C14H6Ag2N2NiO10 (P-1): calculated and measured properties

Volume: calculated: r2SCAN+rVV10 10.43 Å³/atom | lab: 11.12 Å³/atom (298 K, diffraction)